Simulation summary

r²SCAN predicts that NiGe (P4/nmm, No. 129) has a volume of 13.0 Å³ per atom. When NiGe (Pnma) is measured, the volume is 13.40 Å³/atom (diffraction).

r²SCAN predicts that Ni₂Au (I4/mmm, No. 139) has a calculated band gap of 0.00 eV.

PET-MAD-S 1.6 (machine-learned potential) predicts that Al4PAs2Sb (R3m) (+1% uniaxial strain along [0001]) has a volume of 24.0 Å³ per atom.

PET-OMAD-S (machine-learned potential) gives Y2CN2O2 (P-3m1) a volume of 13.7 Å³ per atom.

GGA-PBEsol gives Ag2ZnCd (I-4m2) a lowest optical phonon at the zone centre (negative if imaginary) of 72.34 cm⁻¹.

HSE06+D3 gives α-HgS (+1.5% shear strain between [0001] and [1-100]) a lowest optical phonon at the zone centre (negative if imaginary) of 32.57 cm⁻¹.

GGA-PBEsol gives Pb₂Hg₂Zn₃Te₇ (R3m, No. 160) a hole mass (harmonic mean over directions) of 0.454 m_e.

HSE predicts that TiAlB₄ (P6/mmm, No. 191) (1 + 1 superlattice) has a density of states within about 0.4 eV of the Fermi level of 0.201 states/eV per atom.

GGA-PBEsol predicts that BeZnGe₂As₄ (I-4, No. 82) (+0.5% uniaxial strain along [110]) (remark: without LO-TO splitting) has a highest zone-center phonon of 514 cm⁻¹.

SevenNet-l3i5 (machine-learned potential) predicts that LaPdAuZn (R3m) (on the lattice of LaPdCuZn) has a lowest optical phonon at the zone centre (negative if imaginary) of 61.40 cm⁻¹.

GGA-PBEsol predicts that PbN₃Cl (P2₁/m, No. 11) (+2.4% uniaxial strain along [001], other dimensions held) has a static dielectric constant of 44.6.

r²SCAN predicts that TiCo₂Pt (P4/mmm, No. 123) (-1.5% biaxial strain in the (001) plane) (remark: doubtful) has a lowest optical phonon at the zone centre (negative if imaginary) of 149.7 cm⁻¹.

DSH predicts that cubic CaSiO3 perovskite (Pm-3m) (+2% uniaxial strain along [001], other dimensions held) has a calculated band gap of 6.92 eV.

DFT-LDA predicts that CaAuAl (P-62m, No. 189) has a volume of 20.2 Å³ per atom.

AM05 gives CuAl3P2Se2 (P-4m2) (+2% biaxial strain in the (001) plane) (remark: doubtful) a mean electronic relative permittivity of 8.190 and a long-wavelength refractive index (mean over directions) of 2.862.

GGA-PBEsol gives BaMg₃Se₄ (P6₃/mmc, No. 194) a bulk modulus of 56 GPa.

MS1 gives Zr₇Cr (Cmmm, No. 65) a volume of 21.7 Å³ per atom.

rev-vdW-DF2 predicts that Li2PbCl4 (C2/m) has a formation energy of -1.68 eV per atom.

r²SCAN+SOC predicts that Ti4PAsBi2 (P2/m) has a volume of 19.6 Å³ per atom.

HSE gives Ti₄N₃O (Cmmm, No. 65) a formation energy of -2.03 eV per atom.

r²SCAN gives Mn6InGaC2 (Fm-3m) a calculated band gap of 0.00 eV.

SevenNet-l3i5 (machine-learned potential) gives Ca₅NbO₆ (C2/m, No. 12) a bulk modulus of 118 GPa.

MACE-MPA-0 (machine-learned potential) predicts that Sr₂In₂O₅ (P4/mmm, No. 123) (remark: without LO-TO splitting) has a highest zone-center phonon of 670 cm⁻¹.

GGA-PBEsol predicts that 1T-VSe₂ (P-3m1, No. 164) (+0.8% biaxial strain in the (0001) plane) has a density of states within about 0.2 eV of the Fermi level of 0.589 states/eV per atom, a mean Fermi velocity of 2.717 10⁵ m/s, a spin polarisation near the Fermi level of 7.10 % and a largest spin moment on one atom of 0.710 μB.

WC predicts that ZrIn₆ (Fm-3m, No. 225) has a volume of 24.5 Å³ per atom.

HSE predicts that BeCd₄Se₃Te₂ (Imm2, No. 44) (at 1 GPa) has a longest distance from Te to its first shell of neighbours of 2.787 Å and a change in volume of -1.924 %.

MS-B86bl gives Pb₃SeO₄I₂ (Amm2, No. 38) a volume of 22.9 Å³ per atom.

GGA-PBEsol gives Sc₂RuCd₂ (I4/mmm, No. 139) a bulk modulus of 89 GPa.

MS0 predicts that VWIrAu (Pmmm, No. 47) has a formation energy of -0.17 eV per atom.

r²SCAN gives Nb₂TiMo (Fm-3m, No. 225) a volume of 17.0 Å³ per atom.

GGA-PBEsol predicts that MgZn₃S₄ (P-43m, No. 215) has a volume of 20.0 Å³ per atom.

PBEsol+DMFT gives MoAgPt (I4mm, No. 107) (on the lattice of MoRhPt) a calculated band gap of 0.00 eV.